Calculated properties

## SrSi2 (P-3m1)
DFT (r2SCAN) results
resistivity at 300 K: 25.7 μΩ cm

## B11 AgZr (P4/nmm), at 12 GPa
DFT-PBEsol results
resistivity at 300 K: 11.9 μΩ cm

## Ti2AlC MAX phase (P63/mmc), +1.5% biaxial strain in the (0001) plane
DFT-PBEsol results
resistivity at 300 K: 11.8 μΩ cm
observed: unstrained Ti2AlC (P63/mmc): resistivity = 36 μΩ cm (295 K)

## β-LiAl (Fd-3m), -2% biaxial strain in the (001) plane
DFT-PBEsol results
remark: doubtful
resistivity at 300 K: 30.5 μΩ cm
observed: unstrained LiAl (Fd-3m): resistivity = 21 μΩ cm (295 K)

## L12 Ni₃Si
DFT-PBEsol results
remark: doubtful
resistivity at 300 K: 36.2 μΩ cm
observed: resistivity = 90 μΩ cm (295 K, upper end of the range 80–90 quoted in a review's table)

## B2 CoAl (Pm-3m), -0.5% biaxial strain in the (001) plane
DFT-PBEsol results
resistivity at 300 K: 3.8 μΩ cm
observed: unstrained CoAl (Pm-3m): resistivity = 16.6 μΩ cm

## face-centered cubic Pd, -1% (001) biaxial strain
DFT-PBEsol results
resistivity at 300 K: 8.1 μΩ cm
observed: unstrained Pd (Fm-3m): resistivity = 10.7 μΩ cm (99.9% purity)

## NiSi2 (Fm-3m), at 15 GPa
DFT (r2SCAN) results
resistivity at 300 K: 10.7 μΩ cm
observed: NiSi2 (Fm-3m) at ambient pressure: resistivity = 50 μΩ cm (approximate value, silicide formed at 750 C)

## L12 InPt₃ (Pm-3m)
DFT-PBEsol results
resistivity at 300 K: 20.0 μΩ cm

## B1 SY, -0.8% (001) biaxial strain
DFT (r2SCAN) results
resistivity at 300 K: 23.3 μΩ cm

## AlB2-type B₂Y, at 3 GPa
DFT-PBEsol results
resistivity at 300 K: 12.5 μΩ cm
observed: B2Y (P6/mmm) at ambient pressure: resistivity = 39 μΩ cm (300 K)

## hcp Lu, under uniaxial strain of +1% in the [0001] direction
DFT-PBEsol results
resistivity at 300 K: 40.9 μΩ cm
observed: unstrained Lu (P63/mmc): resistivity = 58.2 μΩ cm (polycrystal, 295 K, handbook value)

## hcp Y
DFT-PBEsol results
resistivity at 300 K: 51.0 μΩ cm
observed: resistivity = 59.6 μΩ cm (polycrystal, 295 K, handbook value)

## GeRuSi (P4/nmm)
DFT-PBEsol results
resistivity at 300 K: 30.0 μΩ cm

## D022 Al₃Ti, ε = +1.6% along [001], all other strain components zero
DFT-PBEsol results
resistivity at 300 K: 9.9 μΩ cm
observed: Al3Ti (I4/mmm): resistivity = 20 μΩ cm (film, approximate value)

## Ag₂AuPd (P-6m2)
DFT-PBEsol results
resistivity at 300 K: 2.8 μΩ cm

## β-brass (ZnCu) (Pm-3m)
DFT (r2SCAN) results
remark: doubtful
resistivity at 300 K: 4.0 μΩ cm
observed: resistivity = 5 μΩ cm

## TaW (P4/mmm), 3 + 3 superlattice
DFT-PBEsol results
resistivity at 300 K: 9.2 μΩ cm

## LaCu2 (P6/mmm), +0.8% uniaxial strain along [0001]
DFT-PBEsol results
resistivity at 300 K: 17.7 μΩ cm

## gamma-TiAl (P4/mmm)
DFT (r2SCAN) results
resistivity at 300 K: 17.1 μΩ cm
observed: TiAl (phase not stated): resistivity = 48.5 μΩ cm (fused sample)

## purple plague (AuAl2) (Fm-3m)
DFT (r2SCAN) results
resistivity at 300 K: 6.0 μΩ cm
observed: resistivity = 7.9 μΩ cm (face-centred cubic)

## Mo₂TaTi (Cmm2)
DFT-PBEsol results
resistivity at 300 K: 22.5 μΩ cm

## CaPd2Si2 (I4/mmm)
DFT-PBEsol results
resistivity at 300 K: 18.6 μΩ cm

## L12 In₃Y, -0.5% (001) biaxial strain
DFT-PBEsol results
resistivity at 300 K: 12.4 μΩ cm
observed: unstrained In3Y (Pm-3m): resistivity = 8 μΩ cm (single crystal, 295 K, four-wire resistance)